Calculated properties

[r2SCAN] 8H-silicon carbide (P63mc, hexagonal) (remark: without LO-TO splitting): ω_max(Γ) = 965 cm⁻¹ [experiment: SiC (3-layer polytype, F-43m): highest zone-centre phonon = 795 cm⁻¹ (Raman)]
[r2SCAN] tetragonal Mg2K3RbSb2 (P4mm, tetragonal): mean atomic volume = 42.1 Å³ per atom
[r2SCAN+rVV10] Na3SbSeS3 (R3c): modulus of elasticity in shear = 13 GPa, E-modulus = 33 GPa
[r2SCAN+U] Na4NiO3 (Cc) (remark: the magnetic order is undecided): maximum on-site magnetic moment = 1.52 μB, magnetization = 0.00 T, ferromagnetic stabilization energy relative to the lowest competing magnetic order = 0.0 meV per magnetic atom
[r2SCAN+U] NiO(OH) (Pnma): bulk modulus = 123 GPa
[HSE06] hexagonal CuYO2 (P-6m2, hexagonal), temperature: 300: lattice thermal conductivity along the most conductive direction at 300 K from the Boltzmann transport equation with HSE06 = 18.64 W/mK, HSE06-BTE average κ_lat at 300 K with no isotope scattering = 12.89 W/mK, 4ph share of the total scattering rate of heat-carrying phonons at 300 K (HSE06 phonon BTE) = 10.3 %, Λ at κ_cum/κL = 0.5 (HSE06 phonon BTE, 300 K) = 58.3 nm, lattice contribution to the a-axis thermal conductivity at 300 K (HSE06 + BTE) = 9.87 W/mK, lattice contribution to the thermal conductivity along b at 300 K (Boltzmann transport, HSE06 hybrid functional) = 9.87 W/mK
[PBEsol] Ru4Os5Ga3Al3Si9 (P-1): E_f = -0.54 eV/atom
[r2SCAN+rVV10] Ta3Si2 (P4/mbm): mass density = 12.82 g/cc, energy above the lowest-energy combination of other phases = 44 meV atom⁻¹, E_coh = 7.55 eV/atom, density of states at the Fermi level = 0.57 per eV per atom
[r2SCAN] orthorhombic OsRuRe8 (Amm2, orthorhombic): E_f = -0.04 eV/atom
[optB86b-vdW] trigonal platinum ditelluride (P-3m1, trigonal): E_f = -0.38 eV/atom [experiment: formation enthalpy = -81 kJ/mol (powder, 298.15 K, calorimetry)]
[HSEsol] orthorhombic NbZrBiO6 (Pna21, orthorhombic): mean atomic volume = 12.9 Å³ per atom
[r2SCAN+U] orthorhombic bismuth nickelate (Pnma, orthorhombic): net magnetic moment μ = 0.00 μ_B/atom
[rev-vdW-DF2] Ag8BrCl (P4/nmm): mass density = 8.13 g/cc, energy above the lowest-energy combination of other phases = 42 meV atom⁻¹, density of states at the Fermi level = 0.20 per eV per atom
[r2SCAN] orthorhombic Ir3Mo5 (Amm2, orthorhombic), (0 1 1) surface plane: surface formation energy = 2.58 J/m²
[r2SCAN+U] monoclinic Mo2NaKO4 (C2/m, monoclinic): mean atomic volume = 12.9 Å³ per atom
[r2SCAN] rhombohedral W6VO12 (R-3, rhombohedral): modulus of elasticity in shear = 84 GPa, E-modulus = 207 GPa
[Ziman's formula (on r2SCAN's electron-phonon coupling, with PBEsol's spin-orbit correction)] rock salt hafnium mononitride, spin-orbit: if heavy: temperature coefficient of the phonon-limited resistivity at 300 K (r2SCAN, with any spin-orbit correction) = 0.399 % per K
[r2SCAN+U] triclinic FeMnO3 (P-1, triclinic): modulus of elasticity in shear = 85 GPa, E-modulus = 222 GPa
[r2SCAN] cubic InBaO3 (Pm-3m, cubic): modulus of elasticity in shear = 46 GPa, E-modulus = 122 GPa
[r2SCAN, of the electrons alone, at long wavelengths] anatase (titania): refractive index anisotropy (Δn) = 0.090, refr. index = 2.452 [experiment: size of the birefringence = 0.073 (anatase, at 589 nm, uniaxial negative), refractive index = 2.55 (anatase, in air)]
[vdW-DF-cx] tetragonal Re2Si3 (I4/mmm, tetragonal): E_f = -0.35 eV/atom
[r2SCAN] tetragonal ZnAuMg (P4/nmm, tetragonal), (0 0 1) surface plane: work function Φ = 3.59 eV
[r2SCAN+rVV10] rhombohedral Y2LaCa3Se2S3I2 (R3m, rhombohedral): net magnetic moment μ = 0.00 μ_B/atom
[r2SCAN+rVV10] tetragonal digallium pentatelluride (I4/m, tetragonal), (1 2 1) surface plane: surface formation energy = 0.38 J/m²
[TASK] Y3PN4 (R3m): calculated bandgap energy = 1.22 eV
[r2SCAN] tetragonal GaIn2Li3Te6 (I-42d, tetragonal): bulk modulus = 27 GPa
[Boltzmann equation in PET-MAD, on a structure that the potential relaxed and DFT didn't] hexagonal strontium polonide (P63/mmc, hexagonal), temperature: 300: MLIP-BTE fraction of phonon thermal conductivity arising from intermode tunneling at 300 K = 4.64 %, fraction of the scattering of heat-carrying phonons arising from four-phonon (4ph) processes at 300 K in a Boltzmann transport calculation with a machine learning interatomic potential (MLIP) = 9.1 %, MFP below which phonons contribute 50% of κ_lat at 300 K (ML potential, BTE) = 23.6 nm, lattice contribution to the a-axis thermal conductivity at 300 K (MLFF + BTE) = 2.60 W/mK, κ_lat along the b axis at 300 K from the phonon Boltzmann equation with a machine-learned potential = 2.60 W/mK, lattice thermal conductivity κL in the c direction at 300 K from the phonon BTE with a machine learning interatomic potential = 2.88 W/mK
[r2SCAN] rhombohedral IrRu3LaSb12 (R-3, rhombohedral), temperature: 300: r2SCAN-BTE phonon thermal conductivity at 300 K, maximised over all directions = 2.33 W/mK, mean κ_lat at 300 K with no phonon–isotope scattering (r2SCAN phonon BTE) = 2.08 W/mK, four-phonon contribution to the total scattering rate of heat-carrying phonons at 300 K (BTE, r2SCAN) = 14.0 %, Λ50 at 300 K (phonon BTE, r2SCAN) = 11.4 nm, r2SCAN phonon thermal conductivity in the a direction at 300 K from Boltzmann transport theory = 1.89 W/mK, κph(300 K) parallel to b from the Peierls–Boltzmann equation at the r²SCAN level = 1.89 W/mK
[Boltzmann equation in r2SCAN] diaspore (aluminum oxide hydroxide), temperature: 300: average κL at 300 K (BTE, r2SCAN) = 28.97 W/mK, κ_lat along the lowest-conductivity axis (T = 300 K, r²SCAN) = 21.3 W/mK, κph anisotropy ratio (max/min, 300 K, r2SCAN-BTE) = 2.07, average relative linewidth ⟨Γ/ω⟩ at 300 K from the r2SCAN phonon Boltzmann equation = 0.70 %, fraction of the phonon thermal conductivity carried by interband tunneling at 300 K (r2SCAN BTE) = 1.00 % [experiment: AlO(OH) (Pmn21): thermal conductivity = 10.9 W/(m K) (polycrystal, 295 K, time-domain thermoreflectance)]
[Boltzmann equation in r2SCAN+rVV10] tetragonal GaInTl2Te4 (P4/nbm, tetragonal): fraction of the phonon thermal conductivity carried by interband tunneling at 300 K (r2SCAN BTE) = 18.98 %, κph anisotropy ratio (max/min, 300 K, r2SCAN-BTE) = 3.07, smallest eigenvalue of the κL tensor at 300 K (r2SCAN-BTE) = 0.25 W/mK, average relative linewidth ⟨Γ/ω⟩ at 300 K from the r2SCAN phonon Boltzmann equation = 6.54 %, average κL at 300 K (BTE, r2SCAN) = 0.43 W/mK
[r2SCAN] Li2ZnGeS4 (I-4), temperature: 300: r2SCAN-BTE phonon thermal conductivity at 300 K, maximised over all directions = 12.78 W/mK, mean κ_lat at 300 K with no phonon–isotope scattering (r2SCAN phonon BTE) = 10.64 W/mK, four-phonon contribution to the total scattering rate of heat-carrying phonons at 300 K (BTE, r2SCAN) = 10.2 %, Λ50 at 300 K (phonon BTE, r2SCAN) = 106.3 nm, r2SCAN phonon thermal conductivity in the a direction at 300 K from Boltzmann transport theory = 8.96 W/mK, κph(300 K) parallel to b from the Peierls–Boltzmann equation at the r²SCAN level = 8.96 W/mK
[r2SCAN+rVV10] orthorhombic Bi2Sb (Imma, orthorhombic): E_f = 0.01 eV/atom